DFT results

With HSE06, we obtain for Hf2VMo2 [R-3m] (+1.2% uniaxial strain along [11-20]) (remark: without LO-TO splitting) a highest phonon wavenumber at q = 0 (without LO–TO splitting) of 231 cm-1. Calculations on SrCa3Pb6Ga2 [R3m] with PBEsol (remark: without LO-TO splitting) yield a highest phonon wavenumber at q = 0 (without LO–TO splitting) of 154 cm-1. With optB88-vdW, we obtain for SiSe2 [P-3m1] (on the lattice of SiS2) (remark: without LO-TO splitting) a highest phonon wavenumber at q = 0 (without LO–TO splitting) of 511 cm-1. In the lab, unstrained SiSe2 (bulk chain structure of edge-sharing tetrahedra, Ibam) shows a highest zone-centre phonon of 515 cm⁻¹ (Raman). Calculations on Cu2CaGeTe4 [I-42m] ((100) plane strained biaxially by -0.8%) with PET-OMat-S+D3(BJ) (machine-learned potential) (remark: without LO-TO splitting) yield a highest phonon wavenumber at q = 0 (without LO–TO splitting) of 234 cm-1.